| Formula | Space group | Case | Theory | Remark | Result | lab value |
|---|---|---|---|---|---|---|
| B2 PdAl | Pm-3m | (001) biaxial strain, ε = -1.2% | LDA | doubtful: the k-mesh, or the interpolation on it, may be too coarse | min. optical phonon freq. at Γ (imag. as negative) 243.2 1/cm | - |
| ScRhNiGa | F-43m | - | PBEsol | - | mean density of states in a window of roughly ±0.2 eV centred on EF 0.738 states/eV per atom; mean magnitude of the group velocity on the Fermi surface 3.870 10⁵ m/s; direction-averaged Drude plasma frequency 5.248 eV; direction-averaged ρλ 8.821 10⁻¹⁶ Ω m² | - |
| tellurium trioxide | R-3c | at 4 GPa | TASK | - | calculated band gap 2.5 eV | TeO3 (VF3-type rhombohedral (phase I, beta-TeO3), R-3c) at ambient pressure: band gap 3.25 eV (powder) |
| SrCaBi3 | C2/c | - | PBEsol | - | average distance between Ca and its 8 nearest neighbours 3.439 Å; average distance between Sr and its 8 nearest neighbours 3.452 Å | - |
| Ca2Co3Au | R-3m | - | WC | - | mean density of states in a window of roughly ±0.2 eV centred on EF 0.823 states/eV per atom; spin polarisation near the Fermi level -59.78 %; maximum local spin moment 1.456 μ_B | - |
| V2ReCuAs2 | Imma | - | WC | doubtful: it includes the strain energy of another functional's geometry | formation energy from the elements -0.2 eV/atom | - |
| TiSiO4 | Pmc21 | - | GW (G₀W₀@r2SCAN) | - | calculated minimum direct energy gap 4.968 eV | - |
| B2NP | P-4m2 | (001) biaxial strain, ε = -2% | GFN1-xTB (tight binding) | - | volume per atom 9 Å3/atom | - |
| Ti2TaNi | P4/mmm | - | r2SCAN | - | min. optical phonon freq. at Γ (imag. as negative) 89.80 1/cm | - |
| half-Heusler NbIrSn | - | - | MACE-MPA-0 (machine-learned potential) | - | shear modulus (VRH average) 60.47 GPa; VRH Young's modulus 161.3 GPa; stiffness matrix element C11 229.6 GPa; stiffness matrix element C12 127.8 GPa; stiffness matrix element C44 67.84 GPa; isotropic Poisson ratio (VRH) 0.334 | - |
| ordered In0.2Al0.8P0.2As0.8 | Imm2 | - | MS-B86bl | - | volume per atom 24 Å3/atom | - |
| LaMnSbO6 | P312 | - | PBEsol | - | stiffness matrix element C44 58.82 GPa; maximum local spin moment 2.511 μ_B; isotropic Poisson ratio (VRH) 0.329; isotropic aggregate VP 6.218 km/s; polycrystalline transverse sound velocity 3.142 km/s; elastic Debye temperature θD 445.3 K | - |
| La2CuAl | Pmm2 | - | rev-vdW-DF2 | - | mean density of states in a window of roughly ±0.2 eV centred on EF 0.695 states/eV per atom; mean magnitude of the group velocity on the Fermi surface 3.124 10⁵ m/s | - |
| Ca3MgAg2 | P4/mmm | - | PET-MAD-S 1.6 (machine-learned potential) | - | shear modulus (VRH average) 16.62 GPa; VRH Young's modulus 43.11 GPa; stiffness matrix element C11 53.20 GPa; stiffness matrix element C12 24.98 GPa; stiffness matrix element C13 29.15 GPa; stiffness matrix element C33 45.78 GPa | - |
| GeSnS3Te | P3m1 | -0.5% biaxial strain in the (0001) plane | HSE06+D3(BJ) | - | volume per atom 22 Å3/atom | - |
| Pb3Cd2S5 | R-3m | - | PET-OMAD-S (machine-learned potential) | - | shear modulus (VRH average) 24.18 GPa; VRH Young's modulus 64.46 GPa; stiffness matrix element C11 91.40 GPa; stiffness matrix element C12 48.03 GPa; stiffness matrix element C13 52.12 GPa; stiffness matrix element C33 92.14 GPa | - |
| MgCd2SeSTe | Cm | (001) biaxial strain, ε = +1% | HSE06 | - | a 14.51 Å; unit cell dimension b 4.392 Å; c 6.065 Å; theoretical density 4.632 g/cm³; average nearest-neighbour interatomic distance 2.573 Å; shortest Mg–neighbor distance in the first coordination shell 2.457 Å | - |
| gallium(I) oxide | P63mc | - | r2SCAN | without LO-TO splitting | top zone-centre optical mode 490 1/cm | - |
| Sr3PCl3 | Pm-3m | lattice fixed to that of Ca3PCl3 | TPSSh | - | calculated minimum direct energy gap 1.766 eV | - |
| Mg3Cd2ZnSe6 | P3m1 | - | r2SCAN+D3(BJ)-ATM | - | calculated band gap 1.7 eV | - |
| K2BeO2 | I4/mmm | - | SCAN | - | volume per atom 18 Å3/atom | - |
| Cu3InSnSe2 | R-3m | - | PET-OMat-S (machine-learned potential) | - | shear modulus (VRH average) 16.88 GPa; VRH Young's modulus 45.11 GPa; stiffness matrix element C11 65.57 GPa; stiffness matrix element C12 33.71 GPa; stiffness matrix element C13 32.36 GPa; stiffness matrix element C33 87.83 GPa | - |
| orthorhombic ruthenium diboride | - | (100) biaxial strain, ε = -1% | HISS | - | volume per atom 9 Å3/atom | unstrained RuB2 (Pmmn): volume 8.97 Å³/atom (diffraction) |
| Te2Se | P63mc | uniaxially strained by +3% along [1-100] | HLE16 | - | calculated band gap 0.6 eV | - |